DFT results

Task: estimate the rVV10 result for GeBi2Te4 (R-3m) (uniaxial strain ∥ [0001]: -1.5%).
Answer: average volume per atom 34 Å³ per atom
In experiments on unstrained GeBi2Te4 (R-3m), the volume is 29.61 Å³/atom (diffraction).